compound & space group & case & expt. & functional & remark & result \\
\hline
cubic NiSn & #221 & cell parameters taken from NiAl & - & SevenNet-l3i5 (machine-learned potential) & - & bulk modulus K 441 GPa \\
Cd5Zn3Se8 & Cm & - & - & DFT (PBE) & - & hole effective mass (harmonic mean over directions) 0.185 m_0 \\
orthorhombic TaVCN & #25 & +1.5% strain along the [100] axis, no transverse cell relaxation & - & PBE+rVV10L & - & electronic density of states near the Fermi level (within about 0.2 eV) 0.682 states/eV per atom \\
monoclinic ZrO2 & P21/c & -1% biaxial strain in the (010) plane & ZrO2 (P21/c): a = 5.148, b = 5.203, c = 5.316 Å (on the paper's own axes); unstrained ZrO2 (monoclinic, P21/c): density 5.65 g/cm³ & DFT (PBE) & - & cell length a 5.140 Å; b 5.288 Å; c-axis length 5.326 Å; D_calc 5.735 g cm⁻³; mean distance to the closest neighbouring atom 2.099 Å; shortest center-to-vertex distance in the O coordination polyhedron 2.067 Å \\
trigonal ordered Cd₀.₅Zn₀.₅S & #156 & -2% isotropic strain within the (11-20) plane & - & PET-OMAD-S (machine-learned potential) & - & softest optical mode frequency at q = 0 (negative if unstable) 49.07 1/cm \\
monoclinic ordered Sn₀.₂₅Si₀.₂₅Ge₀.₅ & #6 & +1.5% shear deformation between [001] and [010] & - & GFN1-xTB (tight binding) & - & strain energy 0.499 meV atom⁻¹; stress in shear 0.418 GPa \\
ErNbC2 & R-3m & - & - & PET-OMat-S (machine-learned potential) & - & isotropic shear modulus μ (Hill approximation) 145.1 GPa; Young's modulus (Voigt–Reuss–Hill average) 351.4 GPa; elastic constant C11 388.8 GPa; elastic constant C12 100.0 GPa; elastic constant C13 119.7 GPa; elastic constant C33 364.4 GPa \\
monoclinic ordered PbS₀.₅Se₀.₅ & #11 & [001] axis strained uniaxially by -1.2% & - & DFT (PBE) & - & cell volume per atom 28.4 Å³ per atom \\
tetragonal Au₂HgSnSe₄ & #121 & - & - & vdW-DF-C09 & - & cell volume per atom 27.8 Å³ per atom \\
3C-SiC & - & - & - & r2SCAN+D4 & doubtful: it includes the strain energy of another functional's geometry & ΔE (vs. R3m phase) -0.59 meV atom⁻¹ \\
Pb3SnSeTe3 & P4/mmm & +1% uniaxial strain along [110] & - & DFT (PBEsol) & - & strain energy 1.121 meV atom⁻¹; uniaxial stress (tension positive) 1.226 GPa \\
rhombohedral Sc₂SeTe₂ & #160 & - & - & PET-OMAD-S+D3(BJ) (machine-learned potential) & - & softest optical mode frequency at q = 0 (negative if unstable) 68.16 1/cm \\
TiAgCu2 & Fm-3m & - & - & PET-OMat-S (machine-learned potential) & - & cell volume per atom 14.3 Å³ per atom \\
ε-FeSi & #198 & -1% isotropic strain within the (111) plane & unstrained FeSi (B20 (ε), P213): band gap 0.05 eV & hybrid DFT (HSE06) & doubtful: the step to a band edge, which was taken from another method's bands, may not hold here & calculated E_gap 1.40 eV \\
monoclinic Na₂NiTiO₄ & #10 & +1.5% isotropic strain within the (100) plane & - & RPBE+U & - & highest spin moment of any atom 1.796 Bohr magnetons \\
Mg2Zn3S4Se & R3m & - & - & HSEsol & - & calculated minimum direct energy gap 2.763 eV \\
cubic BaTiO₃ & #221 & +2.4% isotropic strain within the (111) plane & unstrained BaTiO3 (Pm-3m): volume 12.89 Å³/atom (diffraction) & PET-OMat-S (machine-learned potential) & - & cell volume per atom 13.6 Å³ per atom \\
HfTiMo2Si4 & Pm & - & - & DFT (LDA) & - & electronic density of states near the Fermi level (within about 0.2 eV) 0.698 states/eV per atom \\
trigonal SnGe₆Pb & #156 & +2.25% isotropic strain within the (0001) plane & - & DFT (r2SCAN) & - & electronic density of states near the Fermi level (within about 0.2 eV) 0.072 states/eV per atom; average in-plane stress (tensile positive) 2.700 GPa \\
cubic ordered CdS₀.₇₅Se₀.₂₅ & #215 & [110] axis strained uniaxially by +2% & - & Stillinger-Weber (force field) & - & strain energy 3.028 meV atom⁻¹; uniaxial stress (tension positive) 1.889 GPa \\
CaCH2O3Cl & C2/m & +2% biaxial strain in the (001) plane & - & DFT (PBE) & - & strain energy 3.070 meV atom⁻¹; average in-plane stress (tensile positive) 2.191 GPa \\
tetragonal CoPdPt₂Ge₂Si₂ & #107 & - & - & LAK & - & calculated E_gap 0.00 eV \\
tetragonal Sr₂LaNbO₆ & #123 & - & - & MACE-MPA-0 (machine-learned potential) & - & cell volume per atom 16.5 Å³ per atom \\
tetragonal BaAl₄Si₃ & #123 & - & - & PET-MAD-S 1.6 (machine-learned potential) & without LO-TO splitting & highest-frequency Γ mode without LO–TO splitting 379 1/cm \\
Al3BN4 & P-43m & +3.6% biaxial strain in the (001) plane, other dimensions held & - & HSE06@PBE & - & calculated E_gap 4.39 eV \\
orthorhombic CdCl₂ & #58 & - & CdCl2 (R-3m): volume 24.94 Å³/atom (diffraction) & DFT (PBEsol) & - & cell volume per atom 24.4 Å³ per atom \\
β-MoGe₂ & - & +1% isotropic strain within the (001) plane & - & PET-OMat-S (machine-learned potential) & - & strain energy 3.487 meV atom⁻¹; average in-plane stress (tensile positive) 3.606 GPa \\
half-Heusler HfPtGe & - & - & - & PET-MAD-S 1.6 (machine-learned potential) & - & isotropic shear modulus μ (Hill approximation) 54.91 GPa; Young's modulus (Voigt–Reuss–Hill average) 147.3 GPa; elastic constant C11 203.8 GPa; elastic constant C12 130.8 GPa; elastic constant C44 72.15 GPa; ν_H 0.342 \\
monoclinic Co₅Ni₃Al₁₈ & #8 & - & - & DFT (PBE) & - & cell length a 12.13 Å; b 4.058 Å; c-axis length 15.28 Å; conventional unit cell angle β 105.9 ° \\
Ga2AlB2N5 & Imm2 & -3.6% biaxial strain in the (001) plane & - & HSE06@PBE & - & calculated E_gap 3.88 eV \\
LuEu2Rh2Si3 & Cmcm & - & - & PBE+U & - & cell length a 4.148 Å; b 11.96 Å; c-axis length 13.72 Å \\
Al2AsN & Cm & +0.5% biaxial strain in the (010) plane & - & revTPSS & - & electronic density of states near the Fermi level (within about 0.2 eV) 0.041 states/eV per atom \\